Computed values

[WC] In4Sn2SeS (I-4) (remark: doubtful: it includes the strain energy of another functional's geometry): energy of formation = -0.18 eV per atom
[r²SCAN] HfN3TiZr (No. 186): density = 8.975 g/cm³, mean distance to the nearest neighbour = 2.217 Å, lattice constant a = 3.094 Å, lattice constant c = 16.05 Å, mean distance from the Ti site to its 6 nearest neighbours = 2.188 Å
[HSE06] AlCuIrNi (No. 216): lowest optical phonon at the zone centre (negative if imaginary) = 179.1 cm⁻¹
[r2SCAN-L] AgAlCu4 (No. 216): density of states within about 0.2 eV of the Fermi level = 0.420 states/eV per atom
[sX-LDA] L12 Rh3Ta: volume = 13.9 Å³ per atom [measured: volume = 14.38 Å³/atom (diffraction)]
[optB86b-vdW] InGaSb2O8 (P-1) (remark: doubtful: it includes the strain energy of another functional's geometry): energy of formation = -1.73 eV per atom
[SevenNet-0 (machine-learned potential)] Au2CsO4Rb (No. 38) (remark: without LO-TO splitting): top optical phonon = 549 cm⁻¹
[PBEsol] BaCaMg (No. 74): density of states within about 0.2 eV of the Fermi level = 1.220 states/eV per atom, shear modulus (Hill average) = 8.37 GPa, Young's modulus (Hill average) = 21.56 GPa, Drude plasma energy (mean over directions) = 2.507 eV, resistivity times mean free path, ρλ (mean over directions) = 25.54 10⁻¹⁶ Ω m², Poisson's ratio (Hill average) = 0.288
[SevenNet-l3i5 (machine-learned potential)] CuCdZnO3 (P-3m1): volume = 11.1 Å³ per atom
[PBEsol] Al2CN2O2 (No. 194) (remark: doubtful: the cell is unstable against strain in DFT): elastic constant C11 = 275.0 GPa, elastic constant C12 = 132.6 GPa, elastic constant C13 = 18.89 GPa, elastic constant C33 = 28.93 GPa, elastic constant C44 = -5.73 GPa
[DSH] LiCdIrH6 (F-43m): computed band gap = 5.11 eV
[mBEEF] BaScSi (P4/nmm): volume = 29.4 Å³ per atom